Simulation summary

Calculations on Sr$_{2}$LaNbO$_{6}$ (Fm$\bar{3}$m, #225) with r2SCAN (remark: without LO-TO splitting) yield a highest phonon wavenumber at q = 0 (without LO–TO splitting) of 844 cm^-1.
With r2SCAN, we obtain for CuHfN$_{2}$ (I4$_{1}$/amd, #141) (remark: without LO-TO splitting) a highest phonon wavenumber at q = 0 (without LO–TO splitting) of 645 cm^-1.
Calculations on W2Mo3 (I4/mmm) with EAM (force field) (remark: without LO-TO splitting) yield a highest phonon wavenumber at q = 0 (without LO–TO splitting) of 228 cm^-1.
Calculations on Ta$_{4}$Pd (I4/mmm, #139) with EAM (force field) (remark: without LO-TO splitting) yield a highest phonon wavenumber at q = 0 (without LO–TO splitting) of 154 cm^-1.
With SevenNet-l3i5 (machine-learned potential), we obtain for Pb$_{4}$SnS$_{4}$Se (R3m, #160) (remark: without LO-TO splitting) a highest phonon wavenumber at q = 0 (without LO–TO splitting) of 227 cm^-1.
With PBEsol, we obtain for Nb$_{2}$CuCS$_{2}$ (P3m1, #156) (2.5 GPa) (remark: without LO-TO splitting) a highest phonon wavenumber at q = 0 (without LO–TO splitting) of 654 cm^-1.
With LC-ωPBE, we obtain for bismuth niobate (C2/c, #15) (-1% (001) biaxial strain) (remark: without LO-TO splitting) a highest phonon wavenumber at q = 0 (without LO–TO splitting) of 799 cm^-1. In experiments on unstrained BiNbO4 (Pnna), the highest zone-centre phonon is 894 cm⁻¹ (powder, Raman scattering at room temperature).
With r2SCAN, we obtain for RbLi2BiBr3Cl3 (P1) ((100)-plane biaxial strain: +1%) (remark: without LO-TO splitting) a highest phonon wavenumber at q = 0 (without LO–TO splitting) of 275 cm^-1.
With HSE06, we obtain for wurtzite gallium nitride (under biaxial strain of +3% in the (10$\bar{1}$0) plane, other dimensions fixed) (remark: without LO-TO splitting) a highest phonon wavenumber at q = 0 (without LO–TO splitting) of 649 cm^-1. Experiment gives unstrained GaN (P63mc) a highest zone-centre phonon of 692 cm⁻¹ (300 K, inelastic x-ray scattering).
Calculations on ordered PbS$_{0.75}$Se$_{0.25}$ (Pmmn, #59) (using the Hg$_{4}$S$_{3}$Se cell parameters) with PBEsol (remark: without LO-TO splitting) yield a highest phonon wavenumber at q = 0 (without LO–TO splitting) of 233 cm^-1.
With PBEsol, we obtain for magnesium metastannate (P2$_{1}$/m, #11) (ε_[010] = -2.4%, uniaxial) (remark: without LO-TO splitting) a highest phonon wavenumber at q = 0 (without LO–TO splitting) of 702 cm^-1.
Calculations on Sc$_{4}$Co (I4/m, #87) (-0.5% (100) biaxial strain) with MACE-MPA-0 (machine-learned potential) (remark: without LO-TO splitting) yield a highest phonon wavenumber at q = 0 (without LO–TO splitting) of 206 cm^-1.
With HSE06, we obtain for MnNi7 (Fm-3m) (remark: doubtful: the cells may be in different spin or electronic states, so their differences needn't come from the stated change; without LO-TO splitting) a highest phonon wavenumber at q = 0 (without LO–TO splitting) of 304 cm^-1.
Calculations on CuZnInSe$_{3}$ (Cm, #8) with LDA (remark: without LO-TO splitting) yield a highest phonon wavenumber at q = 0 (without LO–TO splitting) of 236 cm^-1.
Calculations on Hf$_{2}$GaSb$_{3}$ (P$\bar{4}$m2, #115) (3 GPa) with PET-MAD-S 1.6 (machine-learned potential) (remark: without LO-TO splitting) yield a highest phonon wavenumber at q = 0 (without LO–TO splitting) of 196 cm^-1.
With r2SCAN, we obtain for Cs$_{3}$AgTe (P6$_{3}$/m, #176) (-1.5% [0001] uniaxial strain, lateral dimensions fixed) (remark: without LO-TO splitting) a highest phonon wavenumber at q = 0 (without LO–TO splitting) of 157 cm^-1.
Calculations on D019 MoIr$_{3}$ with HSE06 (remark: without LO-TO splitting) yield a highest phonon wavenumber at q = 0 (without LO–TO splitting) of 216 cm^-1.
Calculations on Hf2Zr2As (P-3m1) with SevenNet-l3i5 (machine-learned potential) (remark: without LO-TO splitting) yield a highest phonon wavenumber at q = 0 (without LO–TO splitting) of 227 cm^-1.
Calculations on PbCdSn2Sb4 (I-4) with PET-OMat-S (machine-learned potential) (remark: without LO-TO splitting) yield a highest phonon wavenumber at q = 0 (without LO–TO splitting) of 155 cm^-1.
With PET-MAD-S 1.6+D3(BJ) (machine-learned potential), we obtain for ZnAsS3 (C2/m) (+0.5% biaxial strain in the (001) plane) (remark: without LO-TO splitting) a highest phonon wavenumber at q = 0 (without LO–TO splitting) of 422 cm^-1.
Calculations on FePt$_{2}$Hg (P4/mmm, #123) with HSE06 (remark: without LO-TO splitting) yield a highest phonon wavenumber at q = 0 (without LO–TO splitting) of 242 cm^-1.
With HSE06, we obtain for AlAsO4 (P3121) (-0.75% biaxial strain in the (0001) plane) (remark: without LO-TO splitting) a highest phonon wavenumber at q = 0 (without LO–TO splitting) of 1050 cm^-1.
With r2SCAN, we obtain for In$_{3}$GaTeS$_{3}$ (Pm, #6) (under biaxial strain of +1.5% in the (001) plane, other dimensions fixed) (remark: without LO-TO splitting) a highest phonon wavenumber at q = 0 (without LO–TO splitting) of 334 cm^-1.
With LDA, we obtain for Ga3AlN2Sb2 (Cmm2) (remark: without LO-TO splitting) a highest phonon wavenumber at q = 0 (without LO–TO splitting) of 668 cm^-1.
Calculations on IBr$_{3}$ (P$\bar{1}$, #2) (2 GPa) with HSE06+D3 (remark: without LO-TO splitting) yield a highest phonon wavenumber at q = 0 (without LO–TO splitting) of 244 cm^-1.
Calculations on ZrSn3S7Se (P3m1) (+2.25% shear strain between [11-20] and [1-100]) with HSE06+D3(BJ) (remark: without LO-TO splitting) yield a highest phonon wavenumber at q = 0 (without LO–TO splitting) of 373 cm^-1.
Calculations on Zr$_{2}$Se (P6$_{3}$/mmc, #194) (+0.5% (11$\bar{2}$0) biaxial strain) with PBEsol (remark: without LO-TO splitting) yield a highest phonon wavenumber at q = 0 (without LO–TO splitting) of 243 cm^-1.
Calculations on Ti$_{3}$Mo$_{5}$ (Amm2, #38) with PBEsol (remark: without LO-TO splitting) yield a highest phonon wavenumber at q = 0 (without LO–TO splitting) of 281 cm^-1.
With GFN1-xTB (tight binding), we obtain for ordered Sn$_{0.4}$Ge$_{0.6}$ (Imma, #74) (remark: without LO-TO splitting) a highest phonon wavenumber at q = 0 (without LO–TO splitting) of 229 cm^-1.
Calculations on Sr$_{4}$PbTe$_{5}$ (I4/mmm, #139) with PBEsol (remark: without LO-TO splitting) yield a highest phonon wavenumber at q = 0 (without LO–TO splitting) of 135 cm^-1.
With PBEsol, we obtain for Y$_{3}$CuGa$_{2}$Al$_{3}$ (P$\bar{6}$2m, #189) (remark: without LO-TO splitting) a highest phonon wavenumber at q = 0 (without LO–TO splitting) of 304 cm^-1.
With PBEsol, we obtain for RuCu3Al4 (P4/mmm) (remark: without LO-TO splitting) a highest phonon wavenumber at q = 0 (without LO–TO splitting) of 415 cm^-1.